Computed values

Q: What does GGA-PBEsol give for tetragonal AlRu3W2 (P4/mmm) (remark: without LO-TO splitting)?
A: The ω_max(Γ) is 338 1/cm.

Q: What does SevenNet-l3i5 (machine-learned potential) give for monoclinic As3Ba4O14Sb (C2/m)?
A: The bulk modulus is 120 GPa.

Task: estimate the r²SCAN result for tetragonal LaSiTa (P4/nmm) (using the LaZrSi cell parameters).
Answer: intraband plasma frequency ωp (isotropic average) 2.405 eV, free-carrier plasma energy in the ab plane 2.610 eV, free-carrier plasma energy in the c direction 1.932 eV, direction-averaged ρλ 29.55 10⁻¹⁶ Ω m², bulk resistivity × MFP, basal plane 26.12 10⁻¹⁶ Ω m² and ρλ along the c-axis 40.07 10⁻¹⁶ Ω m²

Task: estimate the GGA-PBEsol result for ilmenite-type lithium niobate (biaxially strained by -0.5% in the (0001) plane).
Answer: E_strain 0.555 meV/atom and average in-plane normal stress (+ tensile, − compressive) -1.620 GPa

Q: What does SCAN+rVV10 give for tetragonal HgLaOP (P4/nmm)?
A: The volume per atom is 19.5 Å³ per atom.

Task: estimate the r²SCAN result for hexagonal F2IK (P63/mmc) (biaxially strained by +1.5% in the (10-10) plane).
Answer: volume per atom 26.2 Å³ per atom

Task: estimate the LDA result for AlClI2 (P1) (remark: doubtful: it includes the strain energy of another functional's geometry).
Answer: ΔEf -1.25 eV/atom

Q: What does PET-OMat-S (machine-learned potential) give for cubic BaInIrTi (F-43m)?
A: The volume per atom is 22.0 Å³ per atom.

Task: estimate the r²SCAN result for MnP-type platinum monogermanide (Pnma) (biaxially strained by -3% in the (001) plane).
Answer: volume per atom 16.0 Å³ per atom
In the lab, unstrained PtGe (Pnma) shows a volume of 16.14 Å³/atom (diffraction).

Q: What does r2SCAN+D3(BJ) give for AuF2 (Cmce) (-2% uniaxial strain along [001])?
A: The volume per atom is 15.1 Å³ per atom.

Q: What does PBEsol+D3(BJ) give for orthorhombic Li2NaS7Se2 (Imm2)?
A: The density of electronic states g(E) within roughly 0.4 eV on either side of the Fermi level is 0.203 states/eV per atom.

Task: estimate the GGA-PBEsol result for trigonal C2GeMo (P3m1).
Answer: ΔEf 0.50 eV/atom

Q: What does r²SCAN give for CsCl-type InRh (Pm-3m) (biaxially strained by -1.6% in the (110) plane) (remark: without LO-TO splitting)?
A: The ω_max(Γ) is 200 1/cm.

Task: estimate the HSE result for hexagonal CoGeMn (P63/mmc) (remark: without LO-TO splitting).
Answer: ω_max(Γ) 269 1/cm

Task: estimate the GGA-PBEsol result for hexagonal NbRuSi (P-6m2) (+3% (10-10) biaxial strain, out-of-plane dimension fixed).
Answer: lowest zone-center optical phonon frequency (negative if imaginary) 118.1 1/cm

Q: What does HSE12s give for Be2SSe (P-4m2)?
A: The calculated bandgap energy is 3.40 eV.

Task: estimate the PET-OMAD-S (machine-learned potential) result for rhombohedral Ba2ClSb (R-3m) (remark: without LO-TO splitting).
Answer: ω_max(Γ) 120 1/cm

Task: estimate the SevenNet-0 (machine-learned potential) result for orthorhombic Al2BIn3Sb6 (Pmm2).
Answer: G_VRH 11.90 GPa, aggregate Young's modulus Y (VRH) 32.69 GPa, VRH Poisson's ratio 0.374, Vickers hardness (empirical model) 1.797 GPa, polycrystalline longitudinal elastic wave velocity vl 3.393 km s⁻¹ and transverse elastic wave velocity in the polycrystal 1.524 km s⁻¹

Task: estimate the rSCAN result for rhombohedral As4Cd3HgSb4 (R3m) (remark: doubtful: it includes the strain energy of another functional's geometry).
Answer: ΔEf 0.11 eV/atom

Task: estimate the LDA result for trigonal Ge3SSe5 (P3m1) (using the Sn3SSe5 cell parameters).
Answer: density of electronic states g(E) within roughly 0.2 eV on either side of the Fermi level 0.459 states/eV per atom

Q: What does HSE give for BeHgZnTe3 (Imm2)?
A: The mass density is 6.371 g/cc, the mean NN distance is 2.600 Å, the cell parameter a is 4.284 Å, the b is 4.291 Å, the unit-cell parameter c is 18.65 Å and the mean first-shell distance at the Te site is 2.623 Å.

Task: estimate the rev-vdW-DF2 result for tetragonal SeTa2 (P4/nmm).
Answer: ΔEf -0.45 eV/atom

Task: estimate the HSE result for Hg2Ge2Sb3As (C2).
Answer: ΔEf 0.03 eV/atom

Task: estimate the rVV10 result for hexagonal Cl2HY (P63/mmc).
Answer: hole effective mass (harmonic mean over directions) 1.524 mₑ, G_VRH 19.76 GPa, aggregate Young's modulus Y (VRH) 49.43 GPa, single-crystal elastic constant C11 110.9 GPa and single-crystal elastic constant C12 29.56 GPa

Task: estimate the GGA-PBEsol result for tetragonal GeS5Sr4 (I4).
Answer: lowest zone-center optical phonon frequency (negative if imaginary) 34.96 1/cm, average ε∞ 5.859, polarization-averaged long-wavelength refractive index 2.420 and signed birefringence (nε − nω) -0.062

Q: What does SevenNet-0 (machine-learned potential) give for monoclinic Ag2Ba2Se3 (C2/m)?
A: The ΔEf is -1.23 eV/atom.

Q: What does MS-B86bl give for rhombohedral Cr3FeMo2 (R-3m) (P = 12 GPa)?
A: The volume per atom is 12.0 Å³ per atom.

Q: What does B1WC give for rhombohedral lithium aluminum disulfide (R-3m)?
A: The lowest zone-center optical phonon frequency (negative if imaginary) is -159.2 1/cm.

Q: What does r²SCAN give for cubic ordered Ba0.75Sr0.25O (Pm-3m) (+1.5% shear, axes [110] and [001])?
A: The E_strain is 0.544 meV/atom and the shear stress is 0.571 GPa.

Q: What does BEEF-vdW give for CaGa2O4 (Fd-3m)?
A: The lowest zone-center optical phonon frequency (negative if imaginary) is 133.8 1/cm.

Q: What does MACE-MPA-0 (machine-learned potential) give for trigonal As3GaIn2 (P3m1)?
A: The lowest zone-center optical phonon frequency (negative if imaginary) is 27.99 1/cm.

Task: estimate the GGA-PBEsol result for orthorhombic ordered AlP0.6Sb0.4 (Imm2).
Answer: lowest zone-center optical phonon frequency (negative if imaginary) 53.32 1/cm, mean κ_lat (T = 300 K) 20.21 W m⁻¹ K⁻¹ and isotopically pure lattice thermal conductivity κ_pure at room temperature, averaged over x, y and z 20.42 W m⁻¹ K⁻¹